DFT results

SnCuAg₂Se₄ (#82), (100) facet, d_slab = 8.8 Å
functional: hybrid DFT (HSE06)
remark: doubtful: it includes the strain energy of another functional's geometry
specific surface energy: 0.4 J/m^2

AlInS₃ (#36), 2D form, 2 layers thick
functional: HISS
ionization potential: 8.0 eV

bismuth tantalate (#2)
functional: HSE12
computed widest band gap in the vicinity of the Fermi level: 4.657 eV
computed HOMO-LUMO gap: 4.657 eV
measured: band gap = 2.77 eV (powder, UV-visible diffuse reflectance)

Er₂Mg (#139)
functional: DFT (PBEsol)
a-axis length: 3.625 Å
c: 13.17 Å
density: 6.887 g/cm^3
mean nearest-neighbour (NN) spacing: 3.271 Å
shortest nearest-neighbor distance: 3.271 Å